DFT results

brookite TiO2 (Pbca), +1.6% biaxial strain in the (010) plane | MACE-MPA-0+D3(BJ) (machine-learned potential) | strain-induced change in total energy: 4.437 meV atom⁻¹ | half-trace of the in-plane stress tensor (compression negative): 4.063 GPa
rocksalt mercury(II) sulfide (Fm-3m, no. 225), pressure: 8 GPa | GGA-PBE | unit-cell edge length a: 5.404 angstrom | ρ: 9.793 g/cm3 | mean nearest-neighbour (NN) spacing: 2.702 angstrom | shortest Hg–X distance (X in the first shell): 2.702 angstrom | first-shell Hg bond distance (max.): 2.702 angstrom | relative volume change: -8.975 %; vs experimental value: HgS (phase not stated) at ambient pressure: density = 7.73 g/cm³
Mo4Se3S5 (Cm), -3.6% biaxial strain in the (100) plane | PBE+D3(BJ) | hole effective mass mh* harmonically averaged over directions: 1.117 m_e | strain-induced change in total energy: 41.45 meV atom⁻¹ | half-trace of the in-plane stress tensor (compression negative): -10.55 GPa
hexagonal molybdenum monophosphide, (10-10) biaxial strain, ε∥ = +2%, ε⊥ = 0 | SevenNet-l3i5 (machine-learned potential) (remark: without LO-TO splitting) | top zone-centre optical mode: 352 cm⁻¹; vs experimental value: unstrained MoP (P-6m2): highest zone-centre phonon = 409 cm⁻¹ (single crystal, Raman at room temperature)
cubic zirconium(IV) oxide (Fm-3m, no. 225) | TPSS | computed E_gap: 3.42 eV; vs experimental value: band gap = 5.8 eV (cubic fluorite, indirect)
Ta3SbO10 (Pm, no. 6), under uniaxial strain of +2.25% in the [010] direction | HSE06@PBE | computed E_gap: 2.33 eV
Cd3Se2Te (P3m1, no. 156) | bond-order (force field) | average volume per atom: 29.5 Å^3/atom
LiAgFeTe2 (C2/m), at 3 GPa | GGA-PBEsol (remark: not the ground state) | net spin moment: 0.62 μB per atom